DFT results

Experimentally, HgLiPO4 (P-421m) has a volume of 12.14 Å³/atom (293 K, diffraction). DFT (PBEsol) gives HgLiPO4 (Pnma, orthorhombic) an average volume per atom of 12.1 Å3/atom.
Experiment gives Li2W2O7 (P-1) a volume of 12.26 Å³/atom (diffraction). DFT (r2SCAN) gives lithium ditungstate (Li2W2O7) (P-1, triclinic) an average volume per atom of 12.4 Å3/atom.
MACE-MPA-0 (machine-learned potential) gives In2PAs (F-43m) an average volume per atom of 28.1 Å3/atom.
Measurements on CuC5N3H4S (P21) at ambient pressure find a volume of 12.08 Å³/atom (293 K, diffraction). PBE+D3(BJ) gives CuC5N3H4S (P21, monoclinic) (P = 4 GPa) an average volume per atom of 9.8 Å3/atom.
PET-OMat-S (machine-learned potential) gives Au4C3 (R-3m, rhombohedral) (remark: doubtful: it relaxed to a cell whose proportions differ from the given one's by over 8%) an average volume per atom of 15.6 Å3/atom.
PET-OMAD-S (machine-learned potential) predicts that ordered Mg0.2Zn0.8O (Cm, monoclinic) (+1% equibiaxial strain in (100)) has an average volume per atom of 11.9 Å3/atom.
MACE-MPA-0 (machine-learned potential) gives SnZrCs4I12 (R-3m, rhombohedral) an average volume per atom of 48.7 Å3/atom.
DFT (PBE) predicts that NiIrGe (P63/mmc, hexagonal) has an average volume per atom of 13.8 Å3/atom.
Experimentally, BaTiO3 (P4mm) at ambient pressure has a volume of 12.85 Å³/atom (diffraction). rigid-ion Morse (force field) predicts that tetragonal BaTiO3 (P4mm) (at 4 GPa) (remark: doubtful) has an average volume per atom of 12.5 Å3/atom.
rev-vdW-DF2 predicts that Al3B5As8 (Pm, monoclinic) has an average volume per atom of 17.1 Å3/atom.
When Se (P3121) is measured, the volume is 27.26 Å³/atom (diffraction). DFT (r2SCAN) predicts that elemental selenium (Se) (P3121, trigonal) (remark: doubtful: it relaxed to a cell whose proportions differ from the given one's by over 8%) has an average volume per atom of 28.8 Å3/atom.
As measured, BiCuS2 (Pnma) has a volume of 21.81 Å³/atom (diffraction). AM05 gives BiCuS2 (R3m, rhombohedral) an average volume per atom of 23.2 Å3/atom.